Computed values

rhombohedral YKS2 (11-20) in R-3m, 6.1 Å thick layer by DFT-PBE => ionization potential (IP) 4.27 eV
monoclinic GaInSb2 (010) in Cm, 11.4 Å thick layer by PET-OMat-S (machine-learned potential) => surface energy 0.20 J m-2
rhombohedral In2SeS in R3m, 2D slab, layer count 2 by rVV10 => electron affinity χ 4.93 eV
B20 MnSi (001), 4.5 Å thick layer by DFT (LDA) (remark: doubtful: it includes the strain energy of another functional's geometry) => surface energy 2.72 J m-2
NbS2 in I41/amd, (001) surface, 4.8 Å film by RPBE (remark: doubtful) => density of electronic states g(E) within roughly 0.2 eV on either side of the Fermi level 0.412 states/eV per atom
rhombohedral graphite (C) in R-3m, sheet, 2 layers by rev-vdW-DF2 (remark: doubtful) => workfunction 4.45 eV [lab value: C (graphene, P63/mmc): work function 4.6 eV (monolayer)]
Hf3TaC4 in P4/mmm by DFT (r2SCAN) => density of electronic states g(E) within roughly 0.4 eV on either side of the Fermi level 0.189 states/eV per atom
TiHfTeSe3, 2D slab by AM05 (remark: doubtful) => density of electronic states g(E) within roughly 0.4 eV on either side of the Fermi level 0.274 states/eV per atom
orthorhombic SrCsBr3 (001) in Pnma, 8.1 Å thick layer by WC => ionization potential (IP) 6.05 eV
BiTeI in P3m1, sheet, 1 layer by PBE+D3(BJ) (remark: doubtful) => electron affinity χ 3.92 eV
orthorhombic Ga2AlN3 in Fmm2, 2D slab, layer number N = 1 by PBEsol0 => ionization potential (IP) 6.51 eV
Ca2NCl in P-3m1 by DFT-PBEsol => volume 18.7 Å³ per atom